{"formula": "Li2TaNbO6", "sg": "Fm-3m", "xc": "r²SCAN", "cell volume per atom [Å3/atom]": 12.2}
{"formula": "Ge₂Sb₂Te₅", "sg": "Cm", "xc": "LDA", "cell volume per atom [Å3/atom]": 29.3}
{"formula": "AlB2", "sg": "P6/mmm", "xc": "CHGNet 0.3.0 (machine-learned potential)", "cell volume per atom [Å3/atom]": 8.5}
{"formula": "shandite-type Co₃In₂S₂", "xc": "GGA-PBEsol", "cell volume per atom [Å3/atom]": 15.1, "expt.": "volume = 15.93 Å³/atom (diffraction)"}
{"formula": "GaAl₃O₆", "sg": "R3̄", "xc": "r²SCAN", "cell volume per atom [Å3/atom]": 9.3}
{"formula": "cubic perovskite LiBaF₃", "xc": "PBE+D4", "cell volume per atom [Å3/atom]": 13.0}
{"formula": "Ba₂BiTaO₆", "sg": "R3̄", "case": "-1.6% biaxial strain parallel to (0001)", "xc": "r²SCAN", "cell volume per atom [Å3/atom]": 15.5}
{"formula": "TaVCN", "sg": "P31m", "case": "uniaxial strain ε = -0.75% along [112̄0]", "xc": "PET-OMat-S (machine-learned potential)", "cell volume per atom [Å3/atom]": 10.1}
{"formula": "CdSe", "sg": "Fm3̄m", "xc": "SCAN", "cell volume per atom [Å3/atom]": 22.9, "expt.": "CdSe (P63mc): volume = 28.05 Å³/atom (diffraction)"}
{"formula": "Ge₃SiO₈", "sg": "P2", "xc": "CHGNet 0.3.0 (machine-learned potential)", "cell volume per atom [Å3/atom]": 9.1}
{"formula": "hcp Mo", "xc": "GGA-PBEsol", "cell volume per atom [Å3/atom]": 15.6, "expt.": "Mo (Im-3m): volume = 15.59 Å³/atom (diffraction)"}
{"formula": "KMnP", "sg": "P4/nmm", "case": "under 2 GPa", "xc": "PET-OMat-S (machine-learned potential)", "remark": "not the ground state", "cell volume per atom [Å3/atom]": 22.9, "expt.": "KMnP (P4/nmm) at ambient pressure: volume = 23.36 Å³/atom (diffraction)"}
{"formula": "Ga₄AlN₅", "sg": "I4̄m2", "xc": "PET-MAD-S 1.6 (machine-learned potential)", "cell volume per atom [Å3/atom]": 11.2}
{"formula": "cubic pyrochlore Ca₂Ta₂O₇", "case": "-0.75% biaxial strain parallel to (111)", "xc": "GGA-PBEsol", "cell volume per atom [Å3/atom]": 12.7, "expt.": "unstrained Ca2Ta2O7 (Fd-3m): volume = 12.67 Å³/atom (diffraction)"}
{"formula": "ZnCd₃O₄", "sg": "P4̄3m", "case": "+0.5% biaxial strain parallel to (001)", "xc": "r2SCAN+rVV10", "cell volume per atom [Å3/atom]": 14.9}
{"formula": "RbAgO", "sg": "I4/mmm", "xc": "PET-OMat-S (machine-learned potential)", "cell volume per atom [Å3/atom]": 25.5, "expt.": "volume = 23.74 Å³/atom (diffraction)"}